HSE06 predicts that orthorhombic Cd2OS (C222) has a net magnetic moment of 0.00 μB per atom.

r2SCAN gives tetragonal PbTiZr (I4/mmm) a net magnetic moment of 0.00 μB per atom.

r²SCAN+U gives layered lithium cobaltate (R-3m) a net magnetic moment of 0.00 μB per atom.

r²SCAN+D4 gives Au12Se2S5 (P2) a net magnetic moment of 0.00 μB per atom.

r2SCAN gives LaRh3Ge2 (P6/mmm) a net magnetic moment of 0.00 μB per atom.

r²SCAN+rVV10 gives tetragonal cesium calcium chloride (CsCaCl3) (I4/mcm) a net magnetic moment of 0.00 μB per atom.

PBE gives pyrite-type FeTe2 (Pa-3) a net magnetic moment of 0.00 μB per atom.

r2SCAN gives CaCu4Al8 (I4/mmm) a net magnetic moment of 0.00 μB per atom.

r2SCAN predicts that SrSc2Pt3 (P6/mmm) has a net magnetic moment of 0.00 μB per atom.

r2SCAN predicts that orthorhombic AgBiFe2PbS6 (Imm2) has a net magnetic moment of 0.00 μB per atom.

r2SCAN predicts that rutile tantalum dioxide has a net magnetic moment of 0.00 μB per atom.

r2SCAN predicts that monoclinic InNa5S4 (P2_1) has a net magnetic moment of 0.00 μB per atom.

r2SCAN predicts that trigonal Ag3CuF6 (P-3m1) has a net magnetic moment of 0.00 μB per atom.

r2SCAN gives tetragonal AuMn8Pd (P4/mmm) a net magnetic moment of 0.00 μB per atom.

PBE gives MgTiF6 (Fm-3m) a net magnetic moment of 0.00 μB per atom.

HSE06 predicts that K2NaLuF6 (I4/m) has a net magnetic moment of 0.00 μB per atom.

r²SCAN+U gives trigonal Fe2O6Pd (P312) a net magnetic moment of 0.00 μB per atom.

r2SCAN gives wurtzite gallium(III) arsenide (P6_3mc) a net magnetic moment of 0.00 μB per atom.

PBE predicts that ThAsTe (P21/c) has a net magnetic moment of 0.00 μB per atom.

r²SCAN+rVV10 predicts that orthorhombic AlCuNa2P2 (Ibam) has a net magnetic moment of 0.00 μB per atom.

r²SCAN+U predicts that Ba2MnGaO5 (Imma) has a net magnetic moment of 0.44 μB per atom.

r²SCAN+U predicts that monoclinic CoO7Si2Sr2 (C2/c) has a net magnetic moment of 0.00 μB per atom. In experiments on CoO7Si2Sr2 (P-421m), the saturation moment per atom is 0.2917 μB (single crystal, in a saturating field, 2 K, high-field magnetization up to 32 T).

r²SCAN+D4 gives triclinic BrCl7P2 (P1) a net magnetic moment of 0.00 μB per atom.

HSE06+D3 predicts that CsSnF3 (R3m) has a net magnetic moment of 0.00 μB per atom.

r2SCAN gives tetragonal lithia (Li2O) (P4/nmm) a net magnetic moment of 0.00 μB per atom.

r²SCAN+D4 predicts that Cl2O·H2O (Imm2) has a net magnetic moment of 0.00 μB per atom.

PBE predicts that Ir4Be3B (Cmmm) has a net magnetic moment of 0.00 μB per atom.

r²SCANh gives tetragonal BaCuFTe (P4/nmm) a net magnetic moment of 0.00 μB per atom.

r2SCAN predicts that hexagonal Be3Ni2V (P6/mmm) has a net magnetic moment of 0.00 μB per atom.

r²SCAN+D3 predicts that monoclinic H3ISi (P2_1/c) has a net magnetic moment of 0.00 μB per atom.

PBE predicts that NpPdAuGe2 (I-4m2) has a net magnetic moment of 0.00 μB per atom.

r²SCAN+rVV10 predicts that monoclinic Bi3Cs6Ga (P2_1/m) has a net magnetic moment of 0.00 μB per atom.